{"formula": "orthorhombic LiO₅PV", "xc": "r2SCAN+U", "maximum magnetic moment on an individual atom [Bohr magnetons]": 0.73, "saturation magnetisation μ_0M_s [T]": 0.00, "energy gain of the FM state over the most stable alternative spin configuration [meV per magnetic atom]": -2}
{"formula": "rhombohedral GaO₆Y₃", "sg": "R3̄", "xc": "hybrid DFT (HSE06)", "calculated minimum direct band gap [eV]": 6.09, "lab value": "GaO6Y3 (Cmc21): band gap 5.49 eV (powder, UV-visible absorption)"}
{"formula": "tetragonal BiNb₅", "sg": "P4₂/mmc", "case": "(100) slab", "xc": "DFT (r2SCAN)", "E_surf [J m-2]": 1.95}
{"formula": "rhombohedral Al₃CrO₆", "sg": "R3", "xc": "DFT (r2SCAN)", "ΔHf [eV atom⁻¹]": -3.07}